Simulation summary

In the lab, AgInS2 (I-42d) shows a volume of 24.16 Å³/atom (diffraction). We ran r²SCAN on tetragonal silver indium sulfide and found that its atomic volume is 25 Å³ per atom.

When Ge3Sn (space group P3m1) is calculated with GGA-PBEsol, the atomic volume is 26 Å³ per atom.

We ran DFT-LDA on tetragonal Al1 Fe2 Si1 (space group P4/mmm) (-3.6% biaxial strain in the (100) plane) and found that its atomic volume is 10 Å³ per atom.

We ran AM05 on triclinic Al1 Hg1 Se1 Te3 Tl1 (space group P1) and found that its atomic volume is 33 Å³ per atom.

We ran PET-OMat-S (machine-learned potential) on trigonal Al8 Lu1 Zr3 (space group P3m1) and found that its atomic volume is 18 Å³ per atom.

When Mg2CdHgSe4 (space group Pm) is calculated with GGA-PBEsol, the atomic volume is 28 Å³ per atom.

We ran HSE on tetragonal Mg2 Sc1 Sn1 (space group P4/mmm) (-1.2% biaxial strain in the (001) plane) and found that its atomic volume is 21 Å³ per atom.

Measurements on unstrained ZnGeAs2 (I-42d) find a volume of 22.40 Å³/atom (diffraction). When chalcopyrite zinc germanium arsenide (+3.6% biaxial strain in the (001) plane) is calculated with DFT-LDA, the atomic volume is 23 Å³ per atom.

When tetragonal tungsten digermanide (WGe2) (space group I4/mmm) is calculated with BLYP, the atomic volume is 16 Å³ per atom.

When hexagonal Al1 C1 Ta1 Zr1 (space group P-6m2) is calculated with r²SCAN, the atomic volume is 16 Å³ per atom.

When rhombohedral Ca1 La2 O6 Sn1 (space group R3) is calculated with MACE-MPA-0 (machine-learned potential), the atomic volume is 15 Å³ per atom.

We ran HSE on trigonal Ag2 Ba1 Se2 (space group P-3m1) and found that its atomic volume is 27 Å³ per atom.

We ran r²SCAN+rVV10 on orthorhombic molybdenum triselenide (MoSe3) (space group Pnma) and found that its atomic volume is 26 Å³ per atom.

When Ca6Si2SO (space group C2/m) is calculated with r²SCAN, the atomic volume is 24 Å³ per atom.

We ran r²SCAN+rVV10 on monoclinic Al1 In1 O6 Sc2 (space group P21/c) and found that its atomic volume is 10 Å³ per atom.

In experiments on unstrained MnCo2Si (Fm-3m), the volume is 11.09 Å³/atom (diffraction). When Heusler MnCo2Si (space group Fm-3m) (+1.5% biaxial strain in the (110) plane) is calculated with r²SCAN, the atomic volume is 11 Å³ per atom.